{"compound": "PbSi₅C₂Ge₄", "space_group": "Cm", "method": "DFT (r2SCAN)", "computed energy band gap [eV]": 0.0}
{"compound": "InAlN2", "space_group": "P3m1", "system": "+2% uniaxial strain along [0001]", "method": "DFT-PBE", "remark": "doubtful", "εs": 12}
{"compound": "GaAlS₃", "space_group": "R32", "method": "DFT (LDA)", "Debye temperature from elastic constants [K]": 454.1}
{"compound": "HfO2", "space_group": "Pca21", "system": "+2.4% uniaxial strain along [100], other dimensions held", "method": "HSE06@PBE", "computed lowest direct band-gap energy E_dir [eV]": 6.488, "experimental value": "unstrained HfO2 (monoclinic, P21/c): smallest direct gap 5.61 eV (powder, 300 K, diffuse reflectance)"}
{"compound": "Nb₂TaZrN₄", "space_group": "P6̄m2", "system": "+1.5% axial strain in the [0001] direction", "method": "DFT-PBEsol", "mean density of states in a window of roughly ±0.2 eV centred on EF [states/eV per atom]": 0.213, "E_strain [meV per atom]": 4.215, "uniaxial stress σ (positive in tension) [GPa]": 8.645}
{"compound": "Al₃As₂Sb", "space_group": "P3m1", "method": "B3LYP", "computed lowest direct band-gap energy E_dir [eV]": 1.958}
{"compound": "Nb₂Zr₄CN₅", "space_group": "P3̄m1", "method": "DFT-PBEsol", "mean density of states in a window of roughly ±0.4 eV centred on EF [states/eV per atom]": 0.276}
{"compound": "Ti2CoSi", "space_group": "F-43m", "system": "-1% biaxial strain in the (001) plane", "method": "DFT (LDA)", "maximum local spin moment [Bohr magnetons]": 1.217, "E_strain [meV per atom]": 1.991, "mean in-plane stress σ∥ (positive = tensile) [GPa]": -2.492}
{"compound": "AlFe₂B₂", "space_group": "Cmmm", "system": "(001) plane strained biaxially by -0.8%", "method": "DFT-PBE", "longest Al–neighbour distance in the first coordination sphere [Å]": 2.252, "lattice strain Δd/d0 of the (001) planes [%]": 0.682}
{"compound": "B20 nickel monosilicide", "space_group": "P2₁3", "system": "+2% axial strain in the [001] direction", "method": "DFT (r2SCAN)", "computed energy band gap [eV]": 0.0, "experimental value": "unstrained NiSi (Pnma): band gap 0 eV (metallic, no gap)"}
{"compound": "Co₂RuTa", "space_group": "P4/mmm", "method": "DFT-PBE", "volume [Å^3/atom]": 13}
{"compound": "In₂GeSiO₇", "space_group": "Cm", "method": "DFT-PBE", "computed lowest direct band-gap energy E_dir [eV]": 2.265}